First-principles data

crystal; symmetry; experimental value; method; heat of formation [eV/atom]
CaAlTaO5; C2/c; -; r²SCAN; -3.32
TiGePo; P4/nmm, #129; -; r²SCAN; -0.47
K2ThAs2O6; R-3m, #166; -; r2SCANh; -2.27
LiSrN; P-6m2; -; r2SCAN+rVV10; -0.51
Li2IrSi; F-43m; -; HSE; -0.56
Pd2AgH2; P-3m1, #164; -; r²SCAN; -0.08
KNa2Mg2H7; I4/mmm, #139; -; rev-vdW-DF2; -0.28
TbPd2P2; P-3m1, #164; -; r²SCAN; -1.01
Hg3SnF6; P21/c, #14; -; r²SCAN; -1.92
CuGeI3; P6322, #182; -; r2SCAN+rVV10; -0.13
HfVSi; P4/nmm, #129; -; r²SCAN; -0.78
NaHfF5; C2/c, #15; -; r²SCAN; -3.74
Pb2O(SO4); C2/m, #12; formation enthalpy -280 kcal/mol (298 K); r2SCAN+rVV10; -1.57
TlRhS2; R-3m; -; r²SCAN; -0.52
Ba3GeO; P63/m, #176; -; HSE; -1.35
BaMg(CO3)2; R-3, #148; BaMg(CO3)2 (R-3c): formation enthalpy -2351 kJ/mol, or -2.437 eV/atom (298.15 K, temperature dependence of the solubility product); GGA-PBEsol; -2.23
KAgTeO3; R3c, #161; -; r2SCAN+rVV10; -1.11
BaMgSbBr; P-3m1, #164; -; r2SCAN+rVV10; -1.50
Li2TlDyO4; I-4m2; -; r²SCAN; -2.19
Sc2RuPt; Fm-3m, #225; -; r²SCAN; -1.02
TiPtZn2; F-43m, #216; -; r²SCAN; -0.60
NaOCN; R3m, #160; formation enthalpy -405 kJ/mol, or -1.05 eV/atom (298.15 K, critically evaluated thermochemical data); HSE; -0.96
Ba2YVO6; Fm-3m, #225; -; r²SCAN; -3.20
K3Ga8Sn; I-4m2, #119; -; r²SCAN; -0.17
ZrSb2Se5; C2/m, #12; -; HSE06+D3; -0.68
ordered Sn0.5Si0.5F3; P3, #143; -; r²SCAN; -3.02
Nd3Th2C4; Immm; -; r²SCAN; -0.24
Y3CSb; Cmcm, #63; -; r²SCAN; -0.83
MgGa2; P63/mmc, #194; MgGa2 (phase not stated): formation enthalpy -34.2 kJ/mol (referred to solid Mg and solid Ga); r²SCAN; -0.15
Ba2HgBr6; P31m, #157; -; r2SCAN+rVV10; -1.75
NaGaS; Cmcm, #63; -; r²SCAN; -0.94
rhombohedral Cr2Se3; R-3; Cr2Se3 (γ): formation enthalpy -246.7 kJ/mol (298.15 K, from Gibbs energy at 453 K and calorimetric entropies, electrochemical cell); r²SCAN; -0.83